First-principles data

Measurements on Ag5IO6 (R-3c) find a volume of 13.63 Å³/atom (diffraction). SCAN predicts that Ag5IO6 in R-3c has a volume of 14 Å³ per atom.

In the lab, Rh3Th7 (P63mc) shows a volume of 27.40 Å³/atom (diffraction). MS2 predicts that Rh₃Th₇ in No. 186 has a volume of 26 Å³ per atom.